crystal	symmetry	theory	volume [Å^3/atom]	experiment
AcHO	R3̄m	r2SCAN meta-GGA	18	-
TlCuO	I41/a	r²SCAN+U	20	-
La₂NiGe₆	Cmce	r2SCAN meta-GGA	21	-
Si5P3H3	P63	r2SCAN meta-GGA	21	-
Tl₂AgInSb₂Te₂Se₄	P3̄m1	r2SCAN meta-GGA	28	-
Be4SiAs2Se3	I-4m2	r2SCAN meta-GGA	18	-
PtS2	R-3m	HSE06+D3	19	PtS2 (P-3m1): volume 18.26 Å³/atom (diffraction)
cubic calcium indium sulfide	-	HSEsol	24	volume 22.33 Å³/atom (diffraction)
Mg₂Nb₁₁Sb₃	Pmm2	r²SCAN+rVV10	18	-
Nb₆IrSi	F4₁32	r2SCAN meta-GGA	17	-
Tl₂HgS₂	P1̄	r²SCAN+rVV10	28	-
SO₂Cl₂ (sulphuryl chloride)	Fdd2	HSE06+D3	22	-
AgZn₃	P6̄m2	r2SCAN meta-GGA	15	-
Ir5Ta9O30	C2	r²SCANh	11	-
Y₃CO	C2/m	r2SCAN meta-GGA	19	-
CdIn₄P₄S	R3m	r2SCAN meta-GGA	26	-
CaCu₄Au	F4̄3m	r2SCAN meta-GGA	15	-
LiBi₃Te₂	R3̄m	r²SCAN+rVV10	32	-
Ge₃N₄ (germanium(IV) nitride)	I4̄3d	r2SCAN meta-GGA	11	-
VO₂ (vanadium dioxide)	I4/m	r2SCAN meta-GGA	12	VO2 (P21/c): volume 9.84 Å³/atom (diffraction)
Cu2Ti2O5	C2/m	r²SCAN+U	12	-
ZnBe₂S₃	Fdd2	r2SCAN meta-GGA	16	-
titania-II	Pbcn	r²SCAN+rVV10	10	TiO2 (P42/mnm): volume 10.41 Å³/atom (diffraction)
InVO₄ (indium vanadate)	Cmcm	r²SCAN+rVV10	13	volume 13.53 Å³/atom (diffraction)
Tm₃S₄	Cmmm	r²SCAN+rVV10	22	-
NaPb2ReO6	Pa-3	r2SCAN meta-GGA	15	-
AuCdZn₂	Cmcm	DFT (PBEsol)	16	-
ordered Hg₀.₇₅Zn₀.₂₅S	P4̄3m	r²SCAN+rVV10	24	-
Ni₃InSn₂	P6/mmm	r2SCAN meta-GGA	17	-
Ta7Nb11Te24	Pm	rev-vdW-DF2	26	-
NiMoN₂	P6₃/mmc	r2SCAN meta-GGA	9	-
La₉Ce₃N₁₃	R3	r2SCAN meta-GGA	19	-